tetragonal Sc2Co intermetallic (No. 140) by r2SCAN+D3 (remark: in its own antiferromagnetic order) -> net spin moment 0.0 μ_B/atom
monoclinic Li3NiCoMnO6 (No. 5) by AM05 (remark: without LO-TO splitting) -> top zone-centre optical mode 573 1/cm
orthorhombic Al2SiO4(OH)2 (No. 62) by HSE06 -> a-axis length 8.951 Å, b-axis length 8.538 Å, lattice parameter c 4.672 Å
dysprosium gallium garnet (Dy3Ga5O12) by revPBE+D3 -> enthalpy of formation -2.5 eV/atom
monoclinic ordered Ba0.6Sr0.4TiO3 (No. 12) by MS2 -> a-axis length 16.769 Å, b-axis length 5.595 Å, lattice parameter c 6.851 Å, ∠(a, c) 105.80 °
inverse spinel CoGa2O4 (No. 74) by vdW-DF3-opt2 -> volume 10 Å³/atom
xenotime YPO4 by PET-OMat, harmonic, on a structure that the potential relaxed and DFT didn't (remark: without LO-TO splitting) -> top zone-centre optical mode 1010 1/cm; vs observed: highest zone-centre phonon = 1056 cm⁻¹ (295 K, micro-Raman)
vacancy-ordered double perovskite Rb2SnBr6 by r2SCAN+D3 -> a-axis length 10.628 Å; vs observed: a = 10.6 Å (J1_1 (K2PtCl6 type), diffraction)
rock-salt RbBr (No. 225) by PET-MAD, harmonic, on a structure that the potential relaxed and DFT didn't (remark: without LO-TO splitting) -> top zone-centre optical mode 87 1/cm; vs observed: RbBr (Fm-3m): highest zone-centre phonon = 88 cm⁻¹ (film, far-infrared transmission)
pyrite-type MnTe2 by r2SCAN -> E_coh 3.00 eV/atom
orthorhombic cesium gadolinium mercury selenide (CsGdHgSe3) (No. 63), structure relaxed with r2SCAN+rVV10 by LC-ωPBE -> calculated band gap 6.9 eV; vs observed: band gap = 2.53 eV (orthorhombic, single crystal, (001) face)
beta-SrCN2 by RPBE -> calculated band gap 3.4 eV
monoclinic Hg2SO4 (No. 13) by PBE -> volume 19 Å³/atom; vs observed: volume = 16.59 Å³/atom (295 K, diffraction)
monoclinic MnSiO3 (No. 14) by revTPSS, Reuss's bound, as under hydrostatic pressure -> bulk modulus B0 74 GPa; vs observed: bulk modulus = 102 GPa (clinopyroxene P21/c)
monoclinic zirconium chloride (ZrCl4) (No. 13) by HSEsol -> enthalpy of formation -2.0 eV/atom; vs observed: formation enthalpy = -981.8 kJ/mol
rock-salt CaO (Fm-3m) by r2SCAN -> enthalpy of formation -3.2 eV/atom; vs observed: formation enthalpy = -635.1 kJ/mol (cubic, 298 K)